{"compound": "CoRu₃Sc₄(100) surface", "space_group": "#139", "system": "6.7 Å thick", "method": "r²SCAN+rVV10", "work function Φ [eV]": 4.18}
{"compound": "chalcopyrite lithium aluminum telluride(110) surface", "system": "6.7 Å thick", "method": "HISS", "remark": "doubtful: it includes the strain energy of another functional's geometry", "surface energy σ [J/m^2]": 0.41}
{"compound": "Cs2SnCl2I2", "space_group": "I4/mmm", "system": "(100) surface, 13.8 Å film", "method": "PBEsol+D3", "CBM depth below vacuum [eV]": 2.88}
{"compound": "KNaPdS2", "space_group": "Cmc21", "method": "DFT-HSE06", "CBM effective mass [mₑ]": 0.71}
{"compound": "Ga₄Pd₃Y", "space_group": "#123", "method": "mBEEF", "electronic density of states near the Fermi level (within about 0.4 eV) [states/eV per atom]": 0.455}
{"compound": "AuPd₂Sn", "space_group": "#123", "system": "neutral point defect Oᵢ, 32-atom simulation cell", "method": "DFT-HSE06", "electronic density of states near the Fermi level (within about 0.4 eV) [states/eV per atom]": 0.320}
{"compound": "MgPt₄Sc₅", "space_group": "#123", "method": "DFT-HSE06", "remark": "doubtful", "electronic density of states near the Fermi level (within about 0.2 eV) [states/eV per atom]": 0.498}
{"compound": "RbBS3", "space_group": "P21/c", "method": "DFT-HSE06", "cell volume per atom [Å³ per atom]": 24.5, "experiment": "volume 23.33 Å³/atom (diffraction)"}
{"compound": "GaIn₆Sn₂", "space_group": "#12", "method": "DFT (LDA)", "remark": "doubtful", "electronic density of states near the Fermi level (within about 0.2 eV) [states/eV per atom]": 0.415}
{"compound": "BiO₆Pb₂Ru", "system": "slab cut parallel to the (001) plane, ~8 Å thick, indexed on the ordered crystal's axes, outermost Pb replaced by Ba", "method": "HISS", "ionization potential (IP) [eV]": 3.84}
{"compound": "Ga₃Sc₄Si", "space_group": "#25", "system": "point defect In_Si, substituted fraction x = 1/4", "method": "DFT-PBEsol", "substitution energy E_sub [eV]": 1.31}
{"compound": "SrB2C2", "space_group": "P4/mbm", "system": "(100) surface, 8.1 Å film", "method": "HSEsol+SOC", "theoretical smallest valence-to-conduction band gap at the same k-point [eV]": 2.234}